DFT results

Calculations on ordered Hf0.5Zr0.5Si [Pmc2_1] with SevenNet-0 (machine-learned potential) (remark: without LO-TO splitting) yield a maximum zone-center phonon frequency (no LO-TO splitting) of 348 1/cm.
Calculations on a neutral Ca vacancy (10-fold site) in gamma-Ca3P2O8 (52-atom supercell, referenced to the pure elements) with PBEsol yield a ΔE_f of 9.17 eV.
In the lab, PbS (Fm-3m) shows an electron affinity of 4.6 eV (300 K). Calculations on the (10-10) facet of lead sulfide (PbS) [P6_3mc] (7.1-Å-thick slab) with PBE yield an EA of 4.13 eV.
Calculations on ordered Sn0.5Ge0.5 (11-20) [P3m1] (6.5 Å thick hydrogen-passivated film) with PBEsol+D3(BJ) yield an EA of 3.75 eV.
As measured, bulk AlP (zincblende, F-43m) has a smallest direct gap of 3.62 eV (300 K, excitonic gap, photoluminescence). Calculations on B3 aluminum phosphide (110) (5.8-Å-thick slab) with PBEsol+D3 yield a calculated direct band gap of 0.491 eV.
Calculations on BaSrF4 [Pmn21] with HSE06@PBE yield a calculated widest gap in the density of states around E_F of 8.858 eV and a calculated gap between the highest occupied and lowest unoccupied levels of 8.858 eV.
Calculations on Sr substituting for Sc (site 2 of 2) in Sc3Al2N5 [C2/m] (1 in 9) with PBEsol yield a cell length a of 10.23 Å, a unit-cell parameter b of 3.074 Å, a cell length c of 7.578 Å, an average distance from the impurity site to the 6 nearest atoms of 2.381 Å and a change in average atomic volume of 3.839 %.
With PBE, we obtain for ordered Ga0.5Al0.5As (11-20) [P3m1] (8.1-Å-thick slab) an ionization potential of 5.35 eV.
Calculations on Co3FeTi4 [Im-3m] with EAM (force field) yield a VRH shear modulus G of 37.69 GPa, an aggregate Young's modulus Y (VRH) of 103.3 GPa, a highest Γ-point phonon frequency of the simulation cell of 313.0 1/cm, an E_mix (ref. TiFe and TiCo, both Pm-3m) of -7.573 meV/atom, a ν_VRH of 0.370 and a longitudinal sound speed in the polycrystalline material of 5.423 km/s.
Calculations on In3Ga2Te3Se2 [C2/m] with PBE yield an average DOS within approximately ±0.2 eV of the Fermi level of 0.434 states/eV per atom.
With PBEsol, we obtain for Sr4As2O [I4/mmm] a calculated direct band gap of 1.131 eV.
With HSE06@PBE, we obtain for the (110) facet of potassium fluoride (KF) [Fm-3m] (7.5-Å-thick slab) an EA of 0.77 eV.
Calculations on a neutral Se vacancy in a sheet of GaTlSSe (36-atom simulation cell) with SCAN yield a calculated widest gap in the density of states around E_F of 1.012 eV and a calculated gap between the highest occupied and lowest unoccupied levels of 1.012 eV.
Experiment gives undoped SiO2 (hexagonal, P3121) a band gap of 8.9 eV (direct). With PBE, we obtain for a Bi substitutional on Si in silica (SiO2) [P6_322] (1 in every 12 substituted) a calculated widest gap in the density of states around E_F of 4.428 eV and a calculated gap between the highest occupied and lowest unoccupied levels of 0.411 eV.
Calculations on ordered AlAs0.5Sb0.5 (11-20) [P3m1] (8.4-Å-thick slab) with LDA (remark: doubtful: it includes the strain energy of another functional's geometry) yield a surface energy per unit area of 0.65 J/m2.
With revPBE+D3(BJ), we obtain for the (100) facet of barium monosilicide (BaSi) [Cmcm] (9.9-Å-thick slab) a work function Φ of 2.62 eV.
With GFN1-xTB (tight binding), we obtain for Sn5SiGe6 [P31m] a longitudinal sound speed in the polycrystalline material of 4.288 km/s, a polycrystalline transverse sound velocity of 2.095 km/s and a Debye characteristic temperature from elastic data of 233.1 K.
With PBEsol, we obtain for GaAlNbScSb2 [Cm] a density of 6.843 g/cm3, an average nearest-neighbor distance of 2.807 Å, a cell length a of 7.882 Å, a unit-cell parameter b of 7.902 Å, a cell length c of 7.707 Å and a β (conventional cell) of 104.8 °.
In the lab, undoped GeO2 (rutile, P42/mnm) shows a band gap of 4.68 eV. Calculations on a neutral Li interstitial in rutile GeO2 [P42/mnm] (24-atom cell) with rSCAN yield a calculated widest gap in the density of states around E_F of 2.375 eV and a calculated gap between the highest occupied and lowest unoccupied levels of 0.000 eV.
With PBE, we obtain for a neutral Mg vacancy in MgZnF4 [Cmmm] (under -2% of biaxial strain in the (001) plane ({001} on the underlying tetragonal axes), 24-atom cell, from the pure elements) a ΔE_f of 11.73 eV.
When CrVO4 (Cmcm) is measured, a = 5.568, b = 8.208, c = 5.977 Å (diffraction, on the paper's own axes). With r2SCAN, we obtain for orthorhombic CrVO4 [Cmcm] a cell length a of 5.560 Å, a unit-cell parameter b of 8.245 Å and a cell length c of 6.038 Å.
Calculations on an ultrathin sheet of 4H-gallium selenide (1L) with GLLB-SC yield a CBM effective mass of 0.18 mₑ.
Calculations on an ultrathin sheet of SnZrS2Se2 with PBE yield an average DOS within approximately ±0.4 eV of the Fermi level of 0.145 states/eV per atom.
Calculations on a neutral Pt vacancy (next to 1 S and 5 Se) in Pt3SnSSe7 [Pm] (24-atom simulation cell) with PBE+D3(BJ) yield an average DOS within approximately ±0.4 eV of the Fermi level of 0.361 states/eV per atom.
Measurements on Si3N4 (amorphous) find a band gap of 5.0 eV (298 K). With PBE+D3(BJ), we obtain for beta-silicon nitride a calculated widest gap in the density of states around E_F of 4.272 eV and a calculated gap between the highest occupied and lowest unoccupied levels of 4.272 eV.
Calculations on SiGeS4O12 [P-1] with r2SCAN (remark: doubtful) yield a hole conductivity effective mass (directional harmonic mean) of 3.436 mₑ.
With PBEsol, we obtain for a (010) film of CoFe (about 10 Å thick ({110} on the underlying cubic axes), with Ru for the outermost Fe) a work function Φ of 5.15 eV.
With PBE, we obtain for O substituting for C in HfMoC [P3m1] (1 in 9) a cell length a of 3.144 Å, a cell length c of 4.972 Å, an average distance from the impurity site to the 6 nearest atoms of 2.253 Å and a change in average atomic volume of -0.033 %.
Calculations on the (001) surface of NaSb [P21/c] (5.6 Å film) with PBE yield an average nearest-neighbor distance of 3.041 Å, a slab thickness between the outermost nuclei of 3.996 Å and a shortest interatomic contact of 2.905 Å.
With vdW-DF, we obtain for the (110) facet of lithium arsenide (Li3As) [Fm-3m] (10.8-Å-thick slab) (remark: doubtful: it includes the strain energy of another functional's geometry) a surface energy per unit area of 0.78 J/m2.
With rSCAN, we obtain for the (110) surface of BeCo [Pm-3m] (7.3 Å film) a total magnetic moment per atom of 0.46 μB per atom.
Calculations on a Ga substitutional on Si in zirconium silicate (ZrSiO4) [C2] (dopant: Ga, 16.7%) with r2SCAN yield a cell length a of 9.915 Å, a unit-cell parameter b of 4.133 Å, a cell length c of 9.841 Å, an average distance from the impurity site to the 4 nearest atoms of 1.851 Å and a change in average atomic volume of 2.826 %.